Calculated properties

Co2Fe5Pd (Imm2) | SevenNet-0 (machine-learned potential) (remark: without LO-TO splitting) | ω_max(Γ) 357 1/cm
In2Ag2Sn3 (I4/mmm) | PBEsol (remark: without LO-TO splitting) | ω_max(Γ) 114 1/cm
Zr6CrSb2 (P-62m) | PBEsol (remark: without LO-TO splitting) | ω_max(Γ) 216 1/cm
Cd5S4Se (I4/m) | PET-OMat-S (machine-learned potential) (remark: without LO-TO splitting) | ω_max(Γ) 241 1/cm
TiCu3 (Fm-3m) | PET-OMAD-S (machine-learned potential) (remark: without LO-TO splitting) | ω_max(Γ) 270 1/cm
rock-salt InN (Fm-3m), -0.8% biaxial strain in the (001) plane | SevenNet-l3i5 (machine-learned potential) (remark: without LO-TO splitting) | ω_max(Γ) 294 1/cm [expt.: InN (F-43m): highest zone-centre phonon 457 cm⁻¹ (film, Raman scattering)]
Hg2Pb3S4Se (I-4m2) | MACE-MPA-0 (machine-learned potential) (remark: without LO-TO splitting) | ω_max(Γ) 224 1/cm
Nb7Ge (I4/mmm) | MACE-MPA-0 (machine-learned potential) (remark: without LO-TO splitting) | ω_max(Γ) 210 1/cm
Ti2Nb3Ni5 (P4/mmm) | PET-OMat-S (machine-learned potential) (remark: without LO-TO splitting) | ω_max(Γ) 240 1/cm
Ag3AlB8 (P6/mmm) | PET-MAD-S 1.6 (machine-learned potential) (remark: without LO-TO splitting) | ω_max(Γ) 863 1/cm
TaSnSi6C4Ge4 (Amm2) | PET-OMAD-S (machine-learned potential) (remark: without LO-TO splitting) | ω_max(Γ) 863 1/cm
Ga2Al4P3Sb3 (P-4m2), P-4m2 order with 22% unlike pairs | PET-MAD-S 1.6 (machine-learned potential) (remark: without LO-TO splitting) | ω_max(Γ) 412 1/cm
HfWCSi (R3m) | SevenNet-l3i5 (machine-learned potential) (remark: without LO-TO splitting) | ω_max(Γ) 562 1/cm
B2In3N4P (I-4m2) | PET-OMAD-S (machine-learned potential) (remark: without LO-TO splitting) | ω_max(Γ) 802 1/cm
Ta2Co3Al (P4/mmm) | PET-OMat-S (machine-learned potential) (remark: without LO-TO splitting) | ω_max(Γ) 330 1/cm
YbPd5Al2 (I4/mmm) | PBEsol (remark: without LO-TO splitting) | ω_max(Γ) 345 1/cm
Cd2HgSnTe4 (P1) | PET-OMat-S (machine-learned potential) (remark: without LO-TO splitting) | ω_max(Γ) 142 1/cm
NiPtAg12 (P-1) | EAM (force field) (remark: without LO-TO splitting) | ω_max(Γ) 191 1/cm
LaGa2 (P6/mmm), -1% uniaxial strain along [1-100] | HISS (remark: without LO-TO splitting) | ω_max(Γ) 262 1/cm
AuBF5 (P4/n) | rVV10 (remark: without LO-TO splitting) | ω_max(Γ) 980 1/cm
Co4Fe (R-3m) | MACE-MPA-0 (machine-learned potential) (remark: without LO-TO splitting) | ω_max(Γ) 222 1/cm
AlB2-type HfB2 (P6/mmm), +1% uniaxial strain along [0001] | CHGNet 0.3.0 (machine-learned potential) (remark: without LO-TO splitting) | ω_max(Γ) 752 1/cm
rock-salt TaC (Fm-3m), -0.8% biaxial strain in the (001) plane | PBEsol (remark: without LO-TO splitting) | ω_max(Γ) 588 1/cm
Hg5ZnSTe5 (P3m1) | Stillinger-Weber (force field) (remark: without LO-TO splitting) | ω_max(Γ) 316 1/cm
TaRhCoPt (Pmmm) | PBEsol (remark: without LO-TO splitting) | ω_max(Γ) 228 1/cm
SnGe (P63mc) | r²SCAN (remark: without LO-TO splitting) | ω_max(Γ) 239 1/cm
L12 TiPd3, +1.2% biaxial strain in the (111) plane | LDA (remark: without LO-TO splitting) | ω_max(Γ) 224 1/cm
CoP2 (Pa-3) | PET-OMat-S (machine-learned potential) (remark: without LO-TO splitting) | ω_max(Γ) 414 1/cm
WMo3TiC5 (Amm2) | PET-OMat-S (machine-learned potential) (remark: without LO-TO splitting) | ω_max(Γ) 653 1/cm
Hg5STe4 (Imm2) | PET-OMat-S+D3(BJ) (machine-learned potential) (remark: without LO-TO splitting) | ω_max(Γ) 234 1/cm
Sn4Pb4SeSTe6 (P-1) | PET-MAD-S 1.6 (machine-learned potential) (remark: without LO-TO splitting) | ω_max(Γ) 144 1/cm
Mg5ZnS2Te4 (P3m1) | PET-MAD-S 1.6 (machine-learned potential) (remark: without LO-TO splitting) | ω_max(Γ) 371 1/cm